DFT results

Task: estimate the HSE06 result for Li4UO5 (space group I4/m).
Answer: theoretical min. direct gap 4.201 eV

Task: estimate the HSE06 result for FeIn2 (space group Fddd) (on the lattice of OsIn2).
Answer: theoretical band-gap energy 0.0 eV

In the lab, ZnTe (phase not stated) at ambient pressure shows a hole mass of 0.6 m_e (300 K, zincblende and wurtzite not distinguished).
Q: What does r²SCAN give for ZnTe (space group Pnma) (at 2 GPa)?
A: The direction-averaged hole mass mh (harmonic mean) is 0.288 m0.

Q: What does EAM (force field) give for FeNiCu2 (space group I-4m2)?
A: The volume per atom is 12 A^3/atom.

In experiments on LaTiO3 (orthorhombic perovskite, GdFeO3-type, Pnma), a = 5.644, b = 5.588, c = 7.901 Å (8 K, Pbnm setting, high-resolution neutron powder diffraction, on the paper's own axes).
Task: estimate the r²SCAN result for orthorhombic lanthanum titanium trioxide (+1.6% uniaxial strain along [001]).
Answer: cell parameter a 5.566 Å, lattice constant b 7.861 Å, length of lattice vector c 5.651 Å, theoretical density 6.307 g/cm3, average nearest-neighbor distance ⟨dNN⟩ 2.105 Å and shortest O–neighbor distance in the first coordination shell 2.002 Å

Q: What does r²SCAN give for In3B2Sb5 (space group C2/m)?
A: The mean B-site bond distance (CN = 6) is 2.545 Å.

Q: What does GFN1-xTB (tight binding) give for SnPb7Se4Te4 (space group Pm) (-2.4% biaxial strain in the (010) plane)?
A: The elastic strain energy is 14.79 meV per atom and the ⟨σ∥⟩ (tension positive) is -3.413 GPa.

Task: estimate the r²SCAN result for Cr5Mo2 (space group I4/mmm) (remark: doubtful: the reference from which the result counts may be unsound).
Answer: formation energy from the elements 0.3 eV per atom

Task: estimate the r2SCAN+rVV10 result for Sn3SSeTe (space group C2) (C2 order with 71% unlike pairs) (remark: doubtful: it includes the strain energy of another functional's geometry).
Answer: formation energy from the elements -0.4 eV per atom

Task: estimate the PBEsol result for Ta4Mo3 (space group C2/m) (-0.5% biaxial strain in the (001) plane).
Answer: volume per atom 16 A^3/atom

In the lab, SiO2 (P3221) shows a volume of 12.56 Å³/atom (diffraction).
Task: estimate the CHGNet 0.3.0+D3(BJ) (machine-learned potential) result for silicon dioxide (space group P2_1/c).
Answer: volume per atom 16 A^3/atom

Task: estimate the LC-ωPBE result for NaAgI6 (space group P-1) (remark: doubtful: it relaxed to a cell whose proportions differ from the given one's by over 8%).
Answer: theoretical min. direct gap 5.455 eV

Q: What does PBEsol+SOC give for MnPd6In (space group P4/mmm)?
A: The DOS within ~0.2 eV of EF is 0.861 states/eV per atom, the highest spin magnetic moment among all atomic sites is 3.719 μB and the max. abs. orbital moment on a single atom is 0.013 μB.

Q: What does r²SCAN give for V5Ir (space group Cmmm) (+3% biaxial strain in the (100) plane)?
A: The maximum distance from V to its first-shell neighbors is 3.047 Å and the out-of-plane strain normal to (100) is -3.416 %.

Task: estimate the PET-OMat-S (machine-learned potential) result for Mo4GeC2P (space group P-6m2).
Answer: lowest optical phonon frequency at Γ (imaginary shown as negative) 82.98 cm-1

Q: What does r²SCAN give for ordered InSe0.5S0.5 (space group P2_1/m)?
A: The theoretical min. direct gap is 0.990 eV.

Q: What does TM give for FeSb2O6 (space group P4_2/mnm) (remark: doubtful: it includes the strain energy of another functional's geometry)?
A: The formation energy from the elements is -1.5 eV per atom.

Task: estimate the PET-OMAD-S (machine-learned potential) result for Li3MgCd4 (space group P-4m2) (remark: without LO-TO splitting).
Answer: highest phonon wavenumber at q = 0 (without LO–TO splitting) 332 cm-1

Task: estimate the CHGNet 0.3.0 (machine-learned potential) result for CrFe3Te4 (space group P-43m) (-3% biaxial strain in the (001) plane).
Answer: elastic strain energy 8.460 meV per atom and ⟨σ∥⟩ (tension positive) -2.072 GPa

Q: What does r²SCAN give for TiVFeCo (space group F-43m) (+0.8% biaxial strain in the (001) plane) (remark: doubtful)?
A: The theoretical density is 6.945 g/cm3, the average nearest-neighbor distance ⟨dNN⟩ is 2.550 Å, the shortest V–neighbor distance in the first coordination shell is 2.550 Å, the maximum distance from V to its first-shell neighbors is 2.550 Å and the out-of-plane strain normal to (001) is -0.499 %.

Task: estimate the LDA result for ZrZnSnAl (space group Pmmm).
Answer: formation energy from the elements -0.4 eV per atom

Task: estimate the PBE0 result for SnTeS4 (space group P-1) (P-1 order with 50% unlike pairs) (remark: doubtful: it includes the strain energy of another functional's geometry).
Answer: energy difference ΔE with respect to the C2/m ordered configuration -28.50 meV per atom

Task: estimate the r²SCAN result for TiSn3S7Se (space group R3m) (-2% uniaxial strain along [0001]) (remark: doubtful).
Answer: direction-averaged hole mass mh (harmonic mean) 0.967 m0

Q: What does HSE06 give for BaVMnP2 (space group I-4m2) (remark: doubtful: it includes the strain energy of another functional's geometry)?
A: The formation energy from the elements is -0.9 eV per atom.

Task: estimate the CHGNet 0.3.0 (machine-learned potential) result for Ca3SnNb2O9 (space group P-3m1).
Answer: volume per atom 14 A^3/atom

Q: What does PBEsol give for Y3GaO6 (space group Cmc2_1) (at 10 GPa)?
A: The effective mass of electrons is 0.50 m0.

Task: estimate the LDA result for TiCoCuNi (space group F-43m) (on the lattice of TiCoCuAl).
Answer: DOS within ~0.2 eV of EF 0.969 states/eV per atom, average vF 2.003 10⁵ m/s and highest spin magnetic moment among all atomic sites 0.000 μB

Task: estimate the r²SCAN result for Sr2ZnPSb (space group Cmc21) (at 4 GPa).
Answer: median energy of optical transitions 3.459 eV

Task: estimate the AM05 result for InSbF6 (space group R-3).
Answer: effective mass of electrons 0.86 m0

Measurements on HfS3 (monoclinic ZrSe3-type, P21/m) find a smallest direct gap of 2.3 eV (nanostructure, UV-vis-NIR absorption).
Q: What does HSE06+D3 give for hafnium trisulfide (space group P2_1/m)?
A: The theoretical min. direct gap is 1.985 eV.

Q: What does N12 give for Ti2SnN (space group P6_3/mmc)?
A: The volume per atom is 14 A^3/atom.

Q: What does SevenNet-0 (machine-learned potential) give for Ti4IrCo (space group P4/mmm)?
A: The lowest optical phonon frequency at Γ (imaginary shown as negative) is 72.05 cm-1.